Ga3AlPAs3 [Pmm2, No. 25], Sn_Ga (next to 3 As and 1 P), site fraction 1/12 by DFT (LDA) → computed width of the largest electronic gap close to EF 0.604 eV, computed gap between the highest occupied and lowest unoccupied levels 0.000 eV
Cs2GeSb2 [C2/c, No. 15], Pb_Ge, site fraction 1/6 by TPSSh → computed width of the largest electronic gap close to EF 0.879 eV, computed gap between the highest occupied and lowest unoccupied levels 0.879 eV
GaAlNP [Cm, No. 8], S_P (site 2 of 3), site fraction 1/9 by r2SCAN+D3(BJ)-ATM → computed width of the largest electronic gap close to EF 0.541 eV, computed gap between the highest occupied and lowest unoccupied levels 0.000 eV
AgCuHgSnTe4 [I-4, No. 82] by DFT-HSE06 → computed width of the largest electronic gap close to EF 0.245 eV, computed gap between the highest occupied and lowest unoccupied levels 0.245 eV
Cd3SnTe4 [I-42m, No. 121] by DFT-HSE06 → computed width of the largest electronic gap close to EF 1.243 eV, computed gap between the highest occupied and lowest unoccupied levels 1.243 eV
W2SSe3 [Imm2, No. 44], I_Se (site 2 of 3), with 16.7% iodine by DFT (LDA) → computed width of the largest electronic gap close to EF 0.453 eV, computed gap between the highest occupied and lowest unoccupied levels 0.000 eV
chalcopyrite AgInS2 [I-42d, No. 122], Mo_Ag, site fraction 1/8 by HISS (remark: doubtful: the moment doesn't fit the electron count, so bands are partly filled on this k-mesh) → computed width of the largest electronic gap close to EF 0.600 eV, computed gap between the highest occupied and lowest unoccupied levels 0.000 eV, M_tot per cell 1.25 μ_B, maximum spin magnetic moment on a single atom 0.659 μ_B; vs experiment: undoped AgInS2 (I-42d): band gap = 1.87 eV (300 K)
wurtzite CdSe [P63mc] by DFT (LDA) → computed width of the largest electronic gap close to EF 0.292 eV, computed gap between the highest occupied and lowest unoccupied levels 0.292 eV; vs experiment: band gap = 1.74 eV (300 K)
Sr3Fe3Si2NbO14 [P321], Ge substituting for Si, 1 in 6 by GW (G0W0 from r2SCAN) (remark: not the ground state) → computed width of the largest electronic gap close to EF 4.194 eV, computed gap between the highest occupied and lowest unoccupied levels 4.194 eV
CaB2SiO6 [R-3] by DFT-HSE06 → computed width of the largest electronic gap close to EF 7.819 eV, computed gap between the highest occupied and lowest unoccupied levels 7.819 eV
InGeO3 [P-31m], Pb substituting for Ge, 1 in 6 by DFT-r2SCAN → computed width of the largest electronic gap close to EF 1.474 eV, computed gap between the highest occupied and lowest unoccupied levels 1.474 eV
In5Al2As4Sb3 [Cm, No. 8], neutral As_Sb (next to 4 In), periodic cell with 28 atoms by DFT-HSE06 (remark: doubtful: the run may have ended in a false, metastable or unconverged electronic or spin state) → computed width of the largest electronic gap close to EF 0.333 eV, computed gap between the highest occupied and lowest unoccupied levels 0.333 eV
IrAlF6 [R-3, No. 148], Mn_Ir, site fraction 1/4 by mBEEF → computed width of the largest electronic gap close to EF 2.627 eV, computed gap between the highest occupied and lowest unoccupied levels 0.000 eV
Sn5STe4 [C2/m, No. 12], neutral V_Sn (site 2 of 3), periodic cell with 30 atoms by DFT-r2SCAN → computed width of the largest electronic gap close to EF 0.252 eV, computed gap between the highest occupied and lowest unoccupied levels 0.000 eV
In6P5As [Pmm2, No. 25], Al_In (site 4 of 4), site fraction 1/12 by MS-PBEl → computed width of the largest electronic gap close to EF 0.973 eV, computed gap between the highest occupied and lowest unoccupied levels 0.973 eV
MgCdS2 [P-4m2, No. 115], neutral V_Cd, periodic cell with 32 atoms by DFT-HSE06 → computed width of the largest electronic gap close to EF 2.440 eV, computed gap between the highest occupied and lowest unoccupied levels 0.243 eV, M_tot per cell 2 μ_B, maximum spin magnetic moment on a single atom 0.331 μ_B
SrAl4O7 [C2/c, No. 15], P_Al (site 2 of 2), site fraction 1/16 by DD-RSH-CAM → computed width of the largest electronic gap close to EF 6.035 eV, computed gap between the highest occupied and lowest unoccupied levels 6.035 eV; vs experiment: SrAl4O7 (C2/c): optical gap = 5.11 eV (powder, doped with 15% Dy3+, combustion synthesis, UV absorption)
AuCoF6, neutral V_F (site 2 of 3) in a sheet, periodic cell with 32 atoms by LDA+U → computed width of the largest electronic gap close to EF 0.672 eV, computed gap between the highest occupied and lowest unoccupied levels 0.264 eV
RbNbCl6 [R-3m, No. 166], Cs_Rb, with 25% cesium by DFT-HSE06 → computed width of the largest electronic gap close to EF 3.269 eV, computed gap between the highest occupied and lowest unoccupied levels 3.269 eV
Ga5PSb4 [I-4, No. 82], Si_Ga (next to 4 Sb), site fraction 1/20 by DFT-HSE06 → computed width of the largest electronic gap close to EF 0.938 eV, computed gap between the highest occupied and lowest unoccupied levels 0.000 eV
monoclinic wolframite ScNbO4, Mo_Sc, site fraction 1/4 by DFT-HSE06 → computed width of the largest electronic gap close to EF 2.307 eV, computed gap between the highest occupied and lowest unoccupied levels 2.307 eV, M_tot per cell 3 μ_B, maximum spin magnetic moment on a single atom 1.912 μ_B; vs experiment: ScNbO4 (P2/c): optical gap = 4.8 eV (from a fit with excitons, not a Tauc plot, at room temperature, by diffuse reflectance, on a powder)
ZnB2C8N8, neutral C-on-N antisite (site 2 of 2) in a sheet, 19-atom cell by HSEsol → computed width of the largest electronic gap close to EF 4.238 eV, computed gap between the highest occupied and lowest unoccupied levels 2.094 eV, M_tot per cell 1 μ_B, maximum spin magnetic moment on a single atom 0.260 μ_B
α-NiMoO4, Nb_Mo (site 2 of 2), with 25% niobium by DFT-r2SCAN → computed width of the largest electronic gap close to EF 1.477 eV, computed gap between the highest occupied and lowest unoccupied levels 0.069 eV; vs experiment: undoped NiMoO4 (monoclinic alpha-NiMoO4, C2/m): band gap = 2.35 eV (powder, UV-Vis absorption)
Sn5S4Se6 [P3m1, No. 156] by HSE06+D3(BJ) → computed width of the largest electronic gap close to EF 1.160 eV, computed gap between the highest occupied and lowest unoccupied levels 1.160 eV; vs experiment: SnS0.8Se1.2 (alloy, P-3m1): band gap = 1.53 eV (300 K, piezoreflectance)